Calculations on CsK2InCl6 (R3) with AM05 yield a calculated smallest direct gap of 3.908 eV.
With LDA, we obtain for Sr₃S₂Se (P3̄m1, no. 164) a calculated smallest direct gap of 2.646 eV.
Calculations on NaInHfF₆ (P312, no. 149) with r2SCAN0+SOC yield a calculated smallest direct gap of 6.181 eV.
With HSE06, we obtain for LiYPtSn (F-43m) a calculated smallest direct gap of 1.638 eV.
With HSEsol, we obtain for Cd2Zn2Se3Te (Cm) a calculated smallest direct gap of 1.649 eV and a directional harmonic mean hole mass ⟨1/m_h*⟩⁻¹ of 0.260 m₀.
Calculations on SrAsH (P2₁/m, no. 11) (under biaxial strain of +1.6% in the (010) plane) with HSE06 yield a calculated smallest direct gap of 1.406 eV, a strain energy of 2.286 meV per atom and a mean in-plane stress (negative in compression) of 0.997 GPa.
With HSE06, we obtain for ordered Na₀.₅Li₀.₅HS (C2, no. 5) a calculated smallest direct gap of 4.510 eV and a directional harmonic mean hole mass ⟨1/m_h*⟩⁻¹ of 1.643 m₀.
Calculations on CsInO₂ (R3̄m, no. 166) (in the RbInO₂ lattice) with M06-HF yield a calculated smallest direct gap of 11.19 eV.
With DD-r2SCANH, we obtain for Sr₂Ca₂SbBiO (I4mm, no. 107) a calculated smallest direct gap of 1.877 eV.
Calculations on ordered Cs₀.₂₅K₀.₂₅Rb₀.₅MgBi (I4mm, no. 107) with HSE06 yield a calculated smallest direct gap of 0.948 eV, a directional harmonic mean hole mass ⟨1/m_h*⟩⁻¹ of 0.425 m₀, a shear modulus (VRH average) of 11.97 GPa, a polycrystalline Young's modulus (Hill) of 29.44 GPa, an elastic stiffness coefficient c11 of 44.58 GPa and an elastic stiffness coefficient c12 of 8.59 GPa.
In experiments on unstrained V2O5 (Pmmn), the smallest direct gap is 2.3 eV (powder, diffuse reflectance). Calculations on alpha-V₂O₅ (under biaxial strain of +0.5% in the (001) plane) with PBE0 yield a calculated smallest direct gap of 4.465 eV.
Calculations on SrAl₂Te₄ (P4/nbm, no. 125) (-3% biaxial strain in (110), no Poisson relaxation) with HSE06 yield a calculated smallest direct gap of 1.924 eV.